First-principles data

r2SCAN+U predicts that SrNiP2O7 (P2_1/c) has a volume per atom of 12.6 Å3/atom. As measured, it has a volume of 12.49 Å³/atom (diffraction).
r2SCAN+rVV10 predicts that CsHoCoSe3 (Cmcm) has a volume per atom of 28.9 Å3/atom.
r2SCAN gives α-NiS (P63/mmc) a volume per atom of 14.0 Å3/atom. In experiments on it, the volume is 13.71 Å³/atom (300 K, diffraction).
r2SCAN+U predicts that cubic perovskite RbUO3 has a volume per atom of 16.3 Å3/atom. In experiments on it, the volume is 16.15 Å³/atom (diffraction).
r2SCAN predicts that LuNi2B2C (I4/mmm) has a volume per atom of 10.4 Å3/atom.
r2SCAN+U gives MgNiPtO4 (Imma) a volume per atom of 11.1 Å3/atom.
r2SCAN gives AgInF4 (P2_1/c) a volume per atom of 14.6 Å3/atom.
r2SCAN predicts that Sr2RuH6 (Fm-3m) has a volume per atom of 12.2 Å3/atom. Experiment gives it a volume of 12.19 Å³/atom (diffraction).
r2SCAN+U gives Ga4VO8 (C2/m) a volume per atom of 11.0 Å3/atom.
r2SCAN+rVV10 gives CdPtCl6 (P-31c) a volume per atom of 24.8 Å3/atom.
r2SCAN predicts that CuInSeS (Cc) has a volume per atom of 22.8 Å3/atom.
r2SCAN predicts that MgZnPtO4 (Imma) has a volume per atom of 11.0 Å3/atom.